HfZr₃Ti₂N₆ [Amm2] by r2SCAN -> V/N 11.3 A^3/atom
RuNiGe₂ [Pmn2₁], at 15 GPa by r2SCAN -> V/N 13.1 A^3/atom
Ba2LaCu2TlO7 [Pmm2] by MACE-MPA-0 (machine-learned potential) -> V/N 15.4 A^3/atom
ilmenite-type sodium niobate by PBEsol -> V/N 12.8 A^3/atom; vs experiment: volume = 12.83 Å³/atom (diffraction)